DFT results

M06-SX gives rhombohedral Sb2Te3 (space group R-3m) a calculated band gap of 0.5 eV. Experimentally, it has a band gap of 0.3 eV (rhombohedral). HISS predicts that MnNi6Ga (space group P-6m2, no. 187) has a V/N of 12 A^3/atom. r2SCAN predicts that CdAl2O4 (cadmium aluminate) (space group Imma, no. 74) (+4.5% biaxial strain parallel to (001), zero out-of-plane strain) has a directional harmonic mean hole mass ⟨1/mh*⟩⁻¹ of 1.151 m_0, a strain energy of 48.90 meV per atom and an avg. in-plane stress (+ = tension) of 14.78 GPa. r2SCAN gives Ba2PdNiSb2 (space group P-6m2, no. 187) (ε_biax = +1.2% in the (0001) plane) an electronic DOS in a window of about ±0.2 eV centered on the Fermi energy of 0.698 states/eV per atom, a spin polarization near the Fermi level of -39.69 %, a maximum local spin moment of 0.418 μB, a strain energy of 3.406 meV per atom and an avg. in-plane stress (+ = tension) of 1.535 GPa. rVV10 predicts that C8H6N2O2Se4 (space group P-1, no. 2) (constrained to the C8H6N2O2S4 lattice) has a calculated band gap of 0.4 eV. PBEsol+DMFT predicts that CoNi (space group P4/nmm) has a calculated band gap of 0.0 eV. GW (G0W0@r2SCAN) gives TlVF8 (space group Amm2, no. 38) (+2% [001] uniaxial strain, lateral dimensions fixed) a calculated smallest direct gap of 4.848 eV. PBEsol gives CsInBr3 (space group R-3) an E_form of -1.4 eV per atom. WC gives PuGa2 (space group P6/mmm, no. 191) (ε_biax = +0.75% in the (11-20) plane) an electronic DOS in a window of about ±0.2 eV centered on the Fermi energy of 1.930 states/eV per atom, a ⟨vF⟩ of 1.474 10⁵ m/s, a spin polarization near the Fermi level of 68.77 % and a maximum local spin moment of 4.980 μB. HSE06 predicts that Sc2TiO (space group P63/mmc, no. 194) (ε_biax = +2% in the (0001) plane) has a calculated band gap of 0.0 eV. HSE06 predicts that Na3AlF6 (space group I4/mmm) (at 5 GPa) has a lattice parameter a of 5.852 Å, a c-axis length of 7.664 Å, a calculated density of 2.657 g/cm3, an average distance from each atom to its closest neighbor of 1.894 Å, a min. Na–1NN distance of 2.014 Å and a distance from sodium to the furthest atom in its first coordination sphere of 2.242 Å. Measurements on Na3AlF6 (cryolite, P21/c) at ambient pressure find a density of 2.95 g/cm³. HSE06+D3 gives In3Al3Se2Te4 (space group Cm, no. 8) (ε_biax = +0.5% in the (001) plane) a lattice parameter a of 18.97 Å, a cell length b of 4.074 Å, a c-axis length of 10.59 Å, a calculated density of 4.633 g/cm3, an average distance from each atom to its closest neighbor of 2.630 Å and a min. Al–1NN distance of 2.501 Å. PBEsol+DMFT predicts that PbMn2F6 (space group P-31m, no. 162) has a largest paramagnetic-state d-shell local moment at long times of 4.913 μB and a largest instantaneous d-shell magnetic moment of 4.921 μB. r2SCAN gives RuRhCo (space group Pmm2) an E_form of 0.1 eV per atom. SCAN gives Hf2CoIn (space group P4/mmm, no. 123) an electronic DOS in a window of about ±0.2 eV centered on the Fermi energy of 0.602 states/eV per atom, a ⟨vF⟩ of 3.713 10⁵ m/s, a spin polarization near the Fermi level of 14.37 % and a maximum local spin moment of 1.558 μB. PBEsol gives MnNi2 (space group Cmcm, no. 63) (remark: not the ground state) a lowest zone-center optical phonon frequency (negative if imaginary) of 129.9 1/cm. SevenNet-l3i5 (machine-learned potential) predicts that KScRu2O6 (space group P4/mmm, no. 123) has a lowest zone-center optical phonon frequency (negative if imaginary) of -258.2 1/cm. r2SCANh gives RbInS2 (space group R-3m, no. 166) a V/N of 25 A^3/atom. When RbInS2 (C2/c) is measured, the volume is 29.33 Å³/atom (diffraction). optB88-vdW predicts that C4H20Cl6Ir2O6 (space group P-1) has a calculated smallest direct gap of 2.139 eV. BEEF-vdW predicts that ordered Hf0.5Ti0.5Ag5 (space group I4/mmm, no. 139) (uniaxial [001] strain of +0.5%) has an electronic DOS in a window of about ±0.4 eV centered on the Fermi energy of 0.582 states/eV per atom. r2SCAN gives NbCuCo (space group P63/mmc, no. 194) an electronic DOS in a window of about ±0.2 eV centered on the Fermi energy of 0.675 states/eV per atom. SevenNet-l3i5 (machine-learned potential) gives LiYbCd (space group P-6m2, no. 187) (-4.5% [11-20] uniaxial strain, lateral dimensions fixed) a strain energy of 7.799 meV per atom and a uniaxial normal stress (compression negative) of -2.117 GPa. r2SCAN gives Hf4VCrN4 (space group Cm) a calculated band gap of 0.0 eV. HSE06 gives InGa3Al4As8 (space group R3m, no. 160) (constrained to the InGa3Al4P8 lattice) an average distance from each atom to its closest neighbor of 2.376 Å and an As-site bond length averaged over the 4 nearest neighbours of 2.391 Å. r2SCAN predicts that RhNi6Cu (space group P4/mmm) has an electronic DOS in a window of about ±0.2 eV centered on the Fermi energy of 0.892 states/eV per atom, a spin polarization near the Fermi level of -64.35 % and a maximum local spin moment of 0.902 μB. PBEsol gives La3Pt3InGaSn (space group Pm, no. 6) (ε_biax = -3% in the (100) plane) a V/N of 22 A^3/atom. optB88-vdW predicts that Ti (titanium) (space group P6/mmm, no. 191) (uniaxial [0001] strain of -0.5%) (remark: doubtful: the average over energy may be far from the value at the Fermi level itself, and can even change the other way) has an electronic DOS in a window of about ±0.2 eV centered on the Fermi energy of 1.070 states/eV per atom. HSE06 gives NaBi2TaO6 (space group R3, no. 146) (ordered R3 structure with 50% unlike-atom pairs) a V/N of 14 A^3/atom. HSE06@PBE predicts that cubic lanthanum aluminate (space group Pm-3m, no. 221) has a calculated band gap of 5.2 eV. Experimentally, LaAlO3 (amorphous) has a band gap of 5.6 eV. SevenNet-l3i5+D3(BJ) (machine-learned potential) gives Mg3ZnSn2Si2O12 (space group P1, no. 1) a Hill-averaged shear modulus GH of 46.13 GPa, a VRH Young's modulus of 120.5 GPa, a νH of 0.306, a longitudinal acoustic velocity (polycrystalline average) of 6.001 km/s, a transverse elastic wave velocity in the polycrystal of 3.170 km/s and a Debye temperature ΘD from the average sound velocity of 470.4 K. r2SCAN+rVV10 predicts that WSTe (space group P3m1, no. 156) has a V/N of 22 A^3/atom. r2SCAN gives Ir3Au (space group R-3m, no. 166) a V/N of 15 A^3/atom.